Simulation summary

Calculations on CoTaScSi2 in #12 with GGA-PBEsol yield a density of states within about 0.2 eV of the Fermi level of 0.678 states/eV per atom.

With r²SCAN, we obtain for MnCo in #156 a density of states within about 0.2 eV of the Fermi level of 1.039 states/eV per atom, a mean Fermi velocity of 2.442 10⁵ m/s, a spin polarisation near the Fermi level of 13.80 % and a largest spin moment on one atom of 2.774 μB.

Calculations on Ti2Se in #194 with WC+SOC yield a density of states within about 0.2 eV of the Fermi level of 0.670 states/eV per atom.

Calculations on SnLa3N2 in #139 (using the La3SnO2 cell parameters) with r²SCAN yield a density of states within about 0.2 eV of the Fermi level of 0.498 states/eV per atom.

Calculations on PtHf8 in #139 with r²SCAN yield a density of states within about 0.2 eV of the Fermi level of 1.324 states/eV per atom.

With DFT-LDA, we obtain for Sn2CuZnO6 in #146 a density of states within about 0.2 eV of the Fermi level of 0.409 states/eV per atom, a spin polarisation near the Fermi level of -99.02 % and a largest spin moment on one atom of 0.590 μB.

Calculations on Co3FeN in #221 (+1.2% [110] uniaxial strain) with rMGGAC yield a density of states within about 0.2 eV of the Fermi level of 0.563 states/eV per atom, a spin polarisation near the Fermi level of -81.57 % and a largest spin moment on one atom of 3.291 μB.

Calculations on Ga3Y2 in #63 with r²SCAN yield a density of states within about 0.2 eV of the Fermi level of 0.483 states/eV per atom, a shear modulus (Hill average) of 57.17 GPa, a Young's modulus (Hill average) of 137.5 GPa, a Poisson's ratio (Hill average) of 0.202, a longitudinal speed of sound in a polycrystal of 5.136 km/s and a transverse speed of sound in a polycrystal of 3.137 km/s.

With r²SCAN+rVV10, we obtain for Cu4Zn2Ni in #160 a density of states within about 0.2 eV of the Fermi level of 0.421 states/eV per atom.

Calculations on VP4 (vanadium tetraphosphide) in #15 with DFT-LDA yield a density of states within about 0.2 eV of the Fermi level of 0.480 states/eV per atom.

With HSE, we obtain for Sn3AgNi4Ca2 in #115 a density of states within about 0.2 eV of the Fermi level of 0.436 states/eV per atom.

Calculations on Al2NiAg in #51 with r²SCAN-L yield a density of states within about 0.2 eV of the Fermi level of 0.317 states/eV per atom.

Calculations on AlGa2Fe5 in #139 (non-spin-polarized) with r²SCAN yield a density of states within about 0.2 eV of the Fermi level of 1.440 states/eV per atom and an energy relative to the ferromagnetic start of 622.2 meV per Fe atom.

Calculations on La2CoRu2Ni in C2/m (on the lattice of La2IrRu2Ni) with r²SCAN yield a density of states within about 0.2 eV of the Fermi level of 0.723 states/eV per atom, a spin polarisation near the Fermi level of -31.89 % and a largest spin moment on one atom of 1.565 μB.

Calculations on SnAuCu2 in #160 (pressurized to 2.5 GPa) with r²SCAN yield a density of states within about 0.2 eV of the Fermi level of 0.222 states/eV per atom.

Calculations on AlZnNi4Zr2 in #164 with HSE yield a density of states within about 0.2 eV of the Fermi level of 0.554 states/eV per atom.

Calculations on Ti3CrTe6 in R-3 with r²SCAN yield a density of states within about 0.2 eV of the Fermi level of 0.559 states/eV per atom, a spin polarisation near the Fermi level of 83.21 %, a shear modulus (Hill average) of 28.56 GPa, a Young's modulus (Hill average) of 70.05 GPa, an elastic constant C11 of 88.79 GPa and an elastic constant C12 of 22.60 GPa.

With OFR2, we obtain for SnCuHf in #186 (remark: doubtful: the k-mesh, or the interpolation on it, may be too coarse) a density of states within about 0.2 eV of the Fermi level of 0.377 states/eV per atom.

Calculations on USbTe in #139 with LDA (VWN) yield a density of states within about 0.2 eV of the Fermi level of 2.836 states/eV per atom, a spin polarisation near the Fermi level of 89.24 % and a largest spin moment on one atom of 2.196 μB. When USbTe (tetragonal P4/nmm) is measured, the ordered moment is 1.93 μB (single crystal, for U, magnetization).

Calculations on PdTi5 in #123 (-0.8% [001] uniaxial strain) with GGA-PBEsol yield a density of states within about 0.2 eV of the Fermi level of 1.288 states/eV per atom, an energy relative to the unstrained cell of 0.368 meV/atom and a uniaxial stress, positive in tension of -0.437 GPa.

Calculations on Sr2CuO2Cl2 (SCOC) in #139 (under uniaxial strain of +3% in the [110] direction, other dimensions fixed) with DFT-LDA yield a density of states within about 0.2 eV of the Fermi level of 0.142 states/eV per atom, an energy relative to the unstrained cell of 8.823 meV/atom and a uniaxial stress, positive in tension of 5.573 GPa.

With optPBE-vdW, we obtain for Pt2Co3In3 in P-62m a density of states within about 0.2 eV of the Fermi level of 0.955 states/eV per atom, a spin polarisation near the Fermi level of -71.16 % and a largest spin moment on one atom of 1.309 μB.

With r²SCAN-L, we obtain for In2AlSb3 in I4/mmm a density of states within about 0.2 eV of the Fermi level of 0.609 states/eV per atom.

Calculations on B1 uranium monoantimonide with HISS yield a density of states within about 0.2 eV of the Fermi level of 0.071 states/eV per atom, a spin polarisation near the Fermi level of 78.26 % and a largest spin moment on one atom of 2.841 μB. When it is measured, the ordered moment is 2.8 μB (NaCl type, for U).